DFT results

| Crystal | Space group | Case | Method | Remark | Result | expt. |
|---|---|---|---|---|---|---|
| SrCuP | P63/mmc | - | PBEsol | - | lattice constant a 4.059 angstrom; unit-cell edge length c 8.422 angstrom; volumetric mass density 5.033 g/cm³; mean nearest-neighbour distance 2.613 angstrom | a = 4.146, c = 8.376 Å (X-ray diffraction) |
| Pb2SeTe | #166 | - | PBE | - | bulk modulus B 43 GPa | - |
| L21 VFe2Al | - | - | PBEsol | - | Poisson's ratio (Voigt–Reuss–Hill average) 0.245; longitudinal wave speed cL in a polycrystal 7.880 km s⁻¹; polycrystalline shear wave velocity 4.580 km s⁻¹; θD from the mean sound velocity 676.0 K | - |
| SnSeS | - | nanosheet, ε_biax = +3% in plane | PBEsol | - | CBM depth below vacuum 5.55 eV | - |
| ScZnAlO4 | R3m | +1% biaxial strain in the (0001) plane | PBE | - | energy difference ΔE with respect to the unstrained lattice 1.945 meV per atom; direction-averaged in-plane stress σip (positive for tension) 2.739 GPa | - |
| ZnSiN2 | #187 | constrained to the ZnGeN2 lattice | rev-vdW-DF2 | - | DOS near EF (about ±0.2 eV) 0.360 states/eV per atom; mean magnitude of the group velocity on the Fermi surface 3.669 10⁵ m/s | - |
| hexagonal close-packed Nb | - | - | LDA | without LO-TO splitting | maximum zone-center phonon frequency (no LO-TO splitting) 246 cm^-1 | - |
| NaCl-type LaAs | - | - | vdW-DF-cx | - | mean atomic volume 29.0 Å3/atom | volume 29.09 Å³/atom (diffraction) |
| 4H-SiC | #186 | +3% isotropic strain within the (0001) plane | PET-OMat-S (machine-learned potential) | - | energy difference ΔE with respect to the unstrained lattice 31.54 meV per atom; direction-averaged in-plane stress σip (positive for tension) 14.99 GPa | - |
| NbAl5 | #182 | uniaxially strained by +1.6% along [0001], zero transverse strain | PBE | without LO-TO splitting | maximum zone-center phonon frequency (no LO-TO splitting) 339 cm^-1 | - |
| In3GaAlSb5 | #8 | +1.5% isotropic strain within the (100) plane | PBE | - | distance from Ga to its farthest first-shell neighbor 2.765 angstrom; out-of-plane strain normal to (100) -1.017 % | - |
| L12 Pt3Fe | #221 | - | rev-vdW-DF2 | - | calculated Eg 0.00 eV | - |